Simulation summary

| Compound | Symmetry | System | Method | Remark | Result | experiment |
|---|---|---|---|---|---|---|
| orthorhombic Ni₅N | Cmmm, orthorhombic | (010) face | DFT-r2SCAN | on (010), O next to Ni, H to N | r2SCAN E_act for surface dissociation of H₂O (gas-phase initial state) 0.68 eV; H₂O dissociation barrier relative to the adsorbed molecule at the r2SCAN level 0.88 eV; energy of the H₂O dissociation transition state with the r2SCAN functional 0.68 eV; r2SCAN energy of H₂O fragments coadsorbed on neighboring sites 0.48 eV | - |
| trigonal Ba₅SrMg₂Si₄O₁₆ | P3m1, trigonal | - | NEVPT2 | - | Ni²⁺ ³A_2 → ³T_2 transition energy 0.92 eV; Ni²⁺ ³A_2 → ³T_1(F) transition energy 1.56 eV; Ni²⁺ ³T_1(P) band position 3.20 eV | - |
| trirutile Ta₂VO₆ | - | - | r2SCAN, with the LDA for the positron | - | positron lifetime in the defect-free lattice 158 ps | - |
| bcc Hf | - | (111) face | DFT-r2SCAN | perhaps lowered by a distortion | surface energy per unit area 1.54 J m⁻² | - |
| trigonal Cs₃FeMo₂(SO₄)₆ | P-3, trigonal | - | r2SCAN+U | the magnetic order is undecided | magnetic moment 0.03 Bohr magnetons per atom | - |
| bismite (Bi₂O₃) | - | - | DFT-PBEsol | - | mass per unit volume 9.51 g/cm3 | density 9.39 g/cm³ (α) |
| triclinic Na₄Fe₅Ge₄Si₃O₂₄ | P1, triclinic | (1-10) face, on: anion | r2SCAN+U | - | E_ads(H) on an anion -2.38 eV | - |
| Cs6NaPb5Br18 | P-1 | - | r2SCAN+rVV10 | - | magnetic moment 0.00 Bohr magnetons per atom | - |
| orthorhombic Ca₄Hf₃O₁₀ | Pbca, orthorhombic | (001) face, slab: large | the study of adsorption in HSE06 (starting from r2SCAN's structures) | - | E_ads of OH (HSE06) 1.42 eV | - |
| cubic Cu₃Ge₂Nb₂O₁₂ | Pn-3, cubic | - | r2SCAN+U, under hydrostatic pressure | - | bulk modulus under hydrostatic pressure 237 GPa | - |
| hexagonal Mg₂IrGa | P6₃/mmc, hexagonal | - | r2SCAN+rVV10 | - | V/N 17.2 Å^3/atom | - |
| tetragonal NbOBr₃ | P-42₁m, tetragonal | - | r2SCAN+rVV10 | - | modulus of rigidity 11 GPa; Young's modulus (Y) 28 GPa | - |
| CsPd2Rh2O8 | P42/m | - | DFT-r2SCAN | - | mass per unit volume 7.00 g/cm3; energy above the lowest-energy combination of other phases -5 meV per atom; crystal binding energy relative to isolated atoms 4.16 eV/atom; D(EF) 0.28 per eV per atom | - |
| hexagonal AgCd₂AlS₄ | P-6m2, hexagonal | - | DFT-r2SCAN | - | mass per unit volume 4.53 g/cm3; energy above the lowest-energy combination of other phases 165 meV per atom; crystal binding energy relative to isolated atoms 3.25 eV/atom; D(EF) 0.01 per eV per atom | - |
| 3R delafossite YCuO₂ | - | (01-12) face | DFT-r2SCAN | - | surface energy per unit area 0.81 J m⁻² | - |
| rhombohedral Mg₃WO₆ | R-3, rhombohedral | - | DFT-HSE06 | - | theoretical band-gap energy 4.92 eV | - |
| rhombohedral Ca₃Ag₂Al₇ | R-3m, rhombohedral | - | DFT-r2SCAN | - | formation energy from the elements -0.34 eV/atom | - |
| Re2Mn4Fe8Si4Bi5 | Cmmm | - | DFT-r2SCAN | - | average surface energy of the equilibrium crystal shape 0.58 J m⁻²; fractional area of the dominant set of symmetry-equivalent faces on the Wulff polyhedron 35 %; flatness of the equilibrium crystal habit 1.12; elongation ratio of the Wulff shape 1.36; equilibrium morphology sphericity 0.85; energy of formation of a 5 nm nanocrystal 0.201 eV/atom | - |
| TiRu4Ga3 | I4/mmm | - | DFT-r2SCAN | - | modulus of rigidity 107 GPa; Young's modulus (Y) 278 GPa | - |
| monoclinic Th₂Nb₂C₃ | C2/m, monoclinic | - | DFT-r2SCAN | - | surface energy of the most stable facet and termination 1.16 J m⁻²; work function of the most stable termination of the lowest-energy surface 2.79 eV | - |
| monoclinic ZrMo₂O₆ | P2₁/c, monoclinic | - | DFT-r2SCAN | - | magnetic moment 0.00 Bohr magnetons per atom | - |
| trigonal Pt₂Ga₃ | P-3m1, trigonal | (01-11) face, slab: large | RPBE | - | oxygen adsorption energy calculated with the RPBE functional 1.15 eV; CO adsorption energy (RPBE) -0.63 eV; energy of adsorption of O minus that of CO using the Hammer–Hansen–Nørskov revised PBE (RPBE) functional 1.78 eV | - |
| tetragonal Sc₂Ru₃Sn₂ | I4/mmm, tetragonal | - | DFT-r2SCAN | - | K0 143 GPa | - |
| Zn2(OH)3Cl | Pnma | - | a hybrid's calculation of manganese's light (HSE06 ΔSCF on r2SCAN+U's structure, scaled to measurement) | relaxed in a mixed state, so perhaps too high | Eem(Mn²⁺) 1.35 eV | - |
| rhombohedral Yb₆Mg₂Sb₂Te₅ | R-3m, rhombohedral | - | r2SCAN+rVV10 | - | formation energy from the elements -1.50 eV/atom | - |
| tetragonal LaSc₈Mg₂₃ | P4/mmm, tetragonal | - | DFT-r2SCAN | - | mass per unit volume 2.36 g/cm3; energy above the lowest-energy combination of other phases 27 meV per atom; crystal binding energy relative to isolated atoms 2.38 eV/atom; D(EF) 0.75 per eV per atom | - |
| Hf3Cu4Sn4 | P-43m | - | DFT-r2SCAN | - | V/N 20.8 Å^3/atom | - |
| tetragonal RaNiC₂ | I-4m2, tetragonal | non-spin-polarized | r2SCAN+rVV10 | - | theoretical minimum direct energy gap 0.56 eV | - |
| hexagonal YNb₂C₃ | P6₃/mmc, hexagonal | - | DFT-r2SCAN | - | formation energy from the elements -0.48 eV/atom | - |
| rhombohedral YBiO₃ | R-3, rhombohedral | - | DFT-r2SCAN | without LO-TO splitting | highest Γ-point phonon frequency 647 cm^-1 | - |
| orthorhombic MgV₂O₄(OH)₂ | Pnma, orthorhombic | - | DFT-r2SCAN | the magnetic order is undecided | largest atomic magnetic moment 0.67 Bohr magnetons; μ0M 0.00 T; magnetic energy difference ΔE = E_other − EFM (lowest-energy other order) -18 meV per magnetic atom | - |
| tetragonal NaGdRu₃Si₂As | P4/nmm, tetragonal | - | DFT-r2SCAN | - | average surface energy of the equilibrium crystal shape 0.64 J m⁻²; fractional area of the dominant set of symmetry-equivalent faces on the Wulff polyhedron 75 %; flatness of the equilibrium crystal habit 6.07; elongation ratio of the Wulff shape 1; equilibrium morphology sphericity 0.57; energy of formation of a 5 nm nanocrystal -0.623 eV/atom | - |